Computed values

## Ag1 Ca1 Ga1 Sb2 (P3m1, no. 156)
GGA-PBE results
theoretical electronic band gap: 0.00 eV

## Ge1 Hf1 In2 O7 (Cm, no. 8)
HSE06@PBE results
theoretical electronic band gap: 4.14 eV

## ordered Mg$_{0.5}$Zn$_{0.5}$O (R-3m, no. 166), -1% uniaxial strain along [0001]
GGA-PBEsol results
theoretical electronic band gap: 2.60 eV
measured: Mg0.5Zn0.5O (alloy): band gap = 4.5 eV (film)

## N6 Nb1 Ta5 (R3, no. 146), at 12 GPa
GGA-PBEsol results
theoretical electronic band gap: 0.00 eV

## WMoSe4 (P-6m2)
PBEsol0 results
theoretical electronic band gap: 2.02 eV
measured: Mo0.5W0.5Se2 (monolayer, P63/mmc): optical gap = 1.65 eV (monolayer, 12 K, photoluminescence)

## scheelite-type PbWO4 (I41/a), at 6 GPa
HSEsol results
theoretical electronic band gap: 4.01 eV
measured: PbWO4 (scheelite, I41/a) at ambient pressure: band gap = 3.9 eV

## Mo2 O8 Zr1, 2D sheet, +2% biaxial strain in its plane
HSE06@PBE results
theoretical electronic band gap: 5.05 eV

## HgZnSe2 (P3m1)
PBE0 results
theoretical electronic band gap: 1.04 eV